At the r²SCAN level, SnNiLi$_2$ [F-43m] shows a crystallographic density D$_x$ of 5.53 g/cm³, an E$_{compound}$ − E$_{competing}$ phases of 11 meV/atom, a cohesive energy (E$_{coh}$) of 3.09 eV atom⁻¹ and a total DOS at the Fermi energy of 0.42 per eV per atom. According to r²SCAN+rVV10, BiMgS2Cl [Pnma] has an E$_f$ of -1.2 eV atom⁻¹. At the r²SCAN+rVV10 level, Li2RuTe2 [P-3m1] shows a volume of 20 Å3/atom. According to r²SCAN, Os6GaB3 [P-6m2] has an E$_f$ of -0.1 eV atom⁻¹. According to G₀W₀@HSE06, TlLiTeCl$_6$ [P312] (start: HSE06) has a minimum direct G0W0 band gap (HSE06 starting point) of 4.58 eV and a smallest vertical gap relative to the band gap E$_g$, both from HSE06-based G₀W₀ of 0.28 eV. Measurements on V5O9 (P-1) find a volume of 10.00 Å³/atom (diffraction). According to r²SCAN+U, Magnéli phase V$_5$O$_9$ [P-1] has a volume of 10 Å3/atom. According to r²SCAN, Na2Li2SrP2 [R-3m] has a net magnetization of 0.0 μB per atom. At the r²SCAN level, OsK$_2$SbO$_6$ [Imma] shows an E$_f$ of -1.6 eV atom⁻¹. At the r²SCAN+U level, Mn$_3$NaRb$_2$F$_{12}$ [P-1] (remark: the magnetic order is undecided) shows a net magnetization of 0.7 μB per atom. According to r²SCAN+rVV10, HfGeTe$_4$ [Cmc2$_1$] has a G-modulus of 21 GPa and an elastic modulus of 50 GPa. At the r²SCAN+rVV10 level, PdGeO$_3$ [Pmma] shows a crystallographic density D$_x$ of 6.09 g/cm³, an E$_{compound}$ − E$_{competing}$ phases of 174 meV/atom and a cohesive energy (E$_{coh}$) of 4.62 eV atom⁻¹. According to PBE, GaMnLa [Amm2] has a crystallographic density D$_x$ of 6.44 g/cm³, an E$_{compound}$ − E$_{competing}$ phases of 178 meV/atom, a cohesive energy (E$_{coh}$) of 3.81 eV atom⁻¹ and a total DOS at the Fermi energy of 0.73 per eV per atom. At the r²SCAN+U level, V$_2$Mn$_2$CsO$_7$Cl [Pma2] shows an E$_f$ of -2.3 eV atom⁻¹. At the r²SCAN level, Ti$_2$Be$_4$Mg$_3$N$_6$ [I4/mmm] shows a calculated E$_g$ of 0.0 eV. In experiments on SrBr2 (P4/n), the formation enthalpy is -716 kJ/mol (298 K). At the r²SCAN level, SrBr2 [I41/amd] shows an E$_f$ of -2.4 eV atom⁻¹. According to r²SCAN, CsAu2As [Pnma] has a crystallographic density D$_x$ of 6.72 g/cm³, an E$_{compound}$ − E$_{competing}$ phases of 20 meV/atom and a cohesive energy (E$_{coh}$) of 3.03 eV atom⁻¹. At the r²SCAN+U level, RbFePtF6 [F-43m] shows an E$_f$ of -2.2 eV atom⁻¹. According to r²SCAN+U, Be2AlVO6 [P-1] has a net magnetization of 0.0 μB per atom. According to HSE06, DyLiO$_2$ [Pnma] (remark: 4f levels left out) has a calculated E$_g$ of 6.4 eV. At the r²SCAN level, ReMg$_2$H$_6$ [Fm-3m] shows a volume of 9 Å3/atom. According to r²SCAN, IrBaK$_3$O$_5$ [P1] has an E$_f$ of -1.6 eV atom⁻¹. At the r²SCAN level, ZrScGe [Pnma] shows a maximum local moment m$_{max}$ of 0.56 μB, a μ$_{0M}$ of 0.31 T, a modulus of the electron spin polarization P(E$_F$) of 6 % and an energy of the lowest non-ferromagnetic order relative to the ferromagnetic state of 10 meV per magnetic atom. At the PBE level, MgPSe$_3$ [R-3] shows a net magnetization of 0.0 μB per atom. According to r²SCAN, HfNiGa [P63/mmc] (no spin) has a volume of 15 Å3/atom. According to HSE06, Li$_2$ICl [P3m1] has a calculated direct band gap of 5.00 eV. At the r²SCAN+rVV10 level, Mg$_2$SCl$_2$ [P-3m1] (orbitals: Cl Mg S) shows an E$_{exf}$ of 12.3 meV Å⁻², a relative Cl-s weight at the valence band edge of the isolated layer of 0.0 %, a Cl p-projected share of the highest occupied states of the isolated monolayer of 2 %, a relative Mg-s weight at the valence band edge of the isolated layer of 0.0 %, a relative S-s weight at the valence band edge of the isolated layer of 0.0 % and a S p-projected share of the highest occupied states of the isolated monolayer of 97 %. According to r²SCAN, AlPb$_2$F$_4$ [I4/mmm] has a crystallographic density D$_x$ of 7.33 g/cm³ and a total DOS at the Fermi energy of 0.35 per eV per atom. At the r²SCAN level, Dy$_4$Te$_3$S$_4$ [C2/m] (remark: 4f levels left out) shows a calculated direct band gap of 1.22 eV. According to r²SCAN+U, Na4NiOF4 [Pmmn] has an E$_f$ of -2.5 eV atom⁻¹. Experimentally, CoO2 (Cm) has a volume of 10.12 Å³/atom (diffraction). At the r²SCAN level, CoO2 [Pnnm] (no spin) shows a volume of 8 Å3/atom. According to r²SCAN+U, FeMnO$_4$ [I-4] has a calculated direct band gap of 1.39 eV. In the lab, LuTaO4 (P2/c) shows a volume of 11.92 Å³/atom (diffraction). At the r²SCAN level, LuTaO4 [P21] shows a volume of 12 Å3/atom.